r2SCAN predicts that BaSb2O6 (space group No. 162) has a lattice constant a of 5.322 Å, a c of 5.802 Å, a volumetric mass density of 5.563 g/cm^3, a ⟨dNN⟩ of 2.078 Å and an avg. distance from Sb to its 6 NNs of 1.998 Å. Experiment gives it a = 5.304, c = 5.76 Å (lower of two quoted experimental values). r2SCAN gives NaBaSF (space group No. 129) (+3.6% axial strain in the [001] direction) a lattice constant a of 4.274 Å, a c of 10.03 Å, a volumetric mass density of 3.830 g/cm^3, a ⟨dNN⟩ of 2.715 Å, a minimum first-shell coordination distance d_min of Ba of 2.651 Å and a longest Ba–neighbour distance in the first coordination sphere of 2.651 Å. r2SCAN gives Ba2MgCdZn2Se6 (space group No. 12) (biaxially strained by +1.6% in the (010) plane) a lattice constant a of 14.28 Å, a unit-cell edge length b of 4.118 Å, a c of 10.87 Å, a volumetric mass density of 5.286 g/cm^3, a ⟨dNN⟩ of 2.663 Å and a minimum first-shell coordination distance d_min of Zn of 2.438 Å. r2SCAN gives SrMg2P2 (space group P-3m1) a lattice constant a of 4.294 Å, a c of 7.256 Å, a volumetric mass density of 2.841 g/cm^3, a ⟨dNN⟩ of 2.704 Å, a minimum first-shell coordination distance d_min of Mg of 2.594 Å and a longest Mg–neighbour distance in the first coordination sphere of 2.629 Å. r2SCAN gives La3LuO6 (space group No. 156) (+1.2% axial strain in the [0001] direction) a lattice constant a of 3.842 Å, a c of 12.20 Å, a volumetric mass density of 7.322 g/cm^3, a ⟨dNN⟩ of 2.354 Å, a minimum first-shell coordination distance d_min of Lu of 2.162 Å and a longest Lu–neighbour distance in the first coordination sphere of 2.257 Å. HSE06 gives Cd4SeTe3 (space group No. 6) (biaxially strained by -0.5% in the (001) plane) a lattice constant a of 7.433 Å, a unit-cell edge length b of 4.542 Å, a c of 7.945 Å, a volumetric mass density of 5.644 g/cm^3, a ⟨dNN⟩ of 2.749 Å and a minimum first-shell coordination distance d_min of Te of 2.809 Å. PBEsol gives Y2AsN (space group No. 123) a lattice constant a of 3.788 Å, a c of 5.395 Å, a volumetric mass density of 5.720 g/cm^3 and a ⟨dNN⟩ of 2.679 Å. r2SCAN gives Sc5Co4Cu (space group No. 123) a lattice constant a of 3.086 Å, a c of 16.07 Å, a volumetric mass density of 5.686 g/cm^3 and a ⟨dNN⟩ of 2.693 Å. r2SCAN gives VNi5 (space group No. 12) a lattice constant a of 7.887 Å, a unit-cell edge length b of 3.456 Å, a c of 4.979 Å, a volumetric mass density of 8.912 g/cm^3, a ⟨dNN⟩ of 2.447 Å and a β angle of the conventional unit cell of 109.0 °. r2SCAN predicts that chalcostibite CuSbS2 (+1.5% axial strain in the [100] direction) has a lattice constant a of 6.174 Å, a unit-cell edge length b of 3.783 Å, a c of 14.51 Å, a volumetric mass density of 4.890 g/cm^3, a ⟨dNN⟩ of 2.333 Å and a minimum first-shell coordination distance d_min of Cu of 2.289 Å. In the lab, CuSbS2 (Pnma) shows a = 6.018, b = 3.796, c = 14.495 Å (diffraction, on the paper's own axes). In the lab, unstrained CuSbS2 (chalcostibite, Pnma) shows a density of 4.95 g/cm³ (natural mineral). r2SCAN predicts that Sr4SnP (space group P4/mmm) has a lattice constant a of 5.392 Å, a c of 7.644 Å, a volumetric mass density of 3.736 g/cm^3 and a ⟨dNN⟩ of 3.263 Å. r2SCAN gives hexagonal Pd2Ge a lattice constant a of 6.682 Å, a c of 3.500 Å, a volumetric mass density of 10.51 g/cm^3, a ⟨dNN⟩ of 2.530 Å, a minimum first-shell coordination distance d_min of Ge of 2.479 Å and a longest Ge–neighbour distance in the first coordination sphere of 2.701 Å. Measurements on it find a = 6.712, c = 3.408 Å (Fe2P type) and a density of 10.69 g/cm³ (Fe2P type, X-ray density). r2SCAN predicts that Ca2MgAl3 (space group No. 166) has a lattice constant a of 5.792 Å, a c of 14.04 Å, a volumetric mass density of 2.265 g/cm^3 and a ⟨dNN⟩ of 3.040 Å. r2SCAN predicts that SrCu (space group No. 166) has a lattice constant a of 4.288 Å, a c of 23.47 Å, a volumetric mass density of 4.030 g/cm^3, a ⟨dNN⟩ of 2.830 Å, a minimum first-shell coordination distance d_min of Sr of 3.185 Å and a longest Sr–neighbour distance in the first coordination sphere of 3.191 Å. HSE06 gives Sr2Ag2PAs (space group P-6m2) (at 2 GPa) a lattice constant a of 4.451 Å, a c of 8.186 Å, a volumetric mass density of 5.875 g/cm^3, a ⟨dNN⟩ of 2.802 Å, a minimum first-shell coordination distance d_min of Sr of 3.267 Å and a longest Sr–neighbour distance in the first coordination sphere of 3.303 Å. r2SCAN gives kotulskite (PdTe) (-1.5% axial strain in the [0001] direction) a lattice constant a of 4.204 Å, a c of 5.650 Å, a volumetric mass density of 8.987 g/cm^3, a ⟨dNN⟩ of 2.808 Å, a minimum first-shell coordination distance d_min of Pd of 2.808 Å and a longest Pd–neighbour distance in the first coordination sphere of 2.825 Å. When unstrained PdTe (NiAs type, P63/mmc) is measured, a = 4.152, c = 5.672 Å (298 K). When unstrained PdTe (kotulskite, nickeline type, P63/mmc) is measured, the density is 9.18 g/cm³. r2SCAN predicts that Au2Cu3In (space group No. 189) has a lattice constant a of 4.940 Å, a c of 4.353 Å, a volumetric mass density of 12.62 g/cm^3 and a ⟨dNN⟩ of 2.724 Å. r2SCAN gives Ba2AgO4 (space group No. 139) a lattice constant a of 4.160 Å, a c of 13.05 Å, a volumetric mass density of 6.563 g/cm^3 and a ⟨dNN⟩ of 2.222 Å. r2SCAN predicts that Zr3GeO8 (space group No. 121) has a lattice constant a of 5.015 Å, a c of 10.49 Å, a volumetric mass density of 5.968 g/cm^3 and a ⟨dNN⟩ of 1.944 Å. Experimentally, it has a = 5.005, c = 10.55 Å (neutron diffraction). r2SCAN gives Sc6Sn2SiTe3 (space group No. 12) (at a pressure of 0.5 GPa) a lattice constant a of 7.108 Å, a unit-cell edge length b of 12.30 Å, a c of 7.196 Å, a volumetric mass density of 5.134 g/cm^3, a ⟨dNN⟩ of 2.821 Å and a minimum first-shell coordination distance d_min of Sn of 2.875 Å. r2SCAN gives YCuMnGe2 (space group No. 119) (+0.75% axial strain in the [110] direction) a lattice constant a of 4.065 Å, a c of 10.59 Å, a volumetric mass density of 6.692 g/cm^3, a ⟨dNN⟩ of 2.601 Å, a minimum first-shell coordination distance d_min of Y of 3.119 Å and a longest Y–neighbour distance in the first coordination sphere of 3.338 Å. r2SCAN gives VMoN (space group No. 129) a lattice constant a of 2.903 Å, a c of 7.841 Å, a volumetric mass density of 8.088 g/cm^3 and a ⟨dNN⟩ of 2.061 Å. r2SCAN predicts that BaCaCuGa (space group No. 160) has a lattice constant a of 4.386 Å, a c of 23.61 Å, a volumetric mass density of 3.935 g/cm^3 and a ⟨dNN⟩ of 2.877 Å. HSE06 gives SrLu2S2H4 (space group No. 139) a lattice constant a of 3.739 Å, a c of 18.84 Å, a volumetric mass density of 6.377 g/cm^3, a ⟨dNN⟩ of 2.443 Å, a minimum first-shell coordination distance d_min of Sr of 2.406 Å and a longest Sr–neighbour distance in the first coordination sphere of 2.406 Å.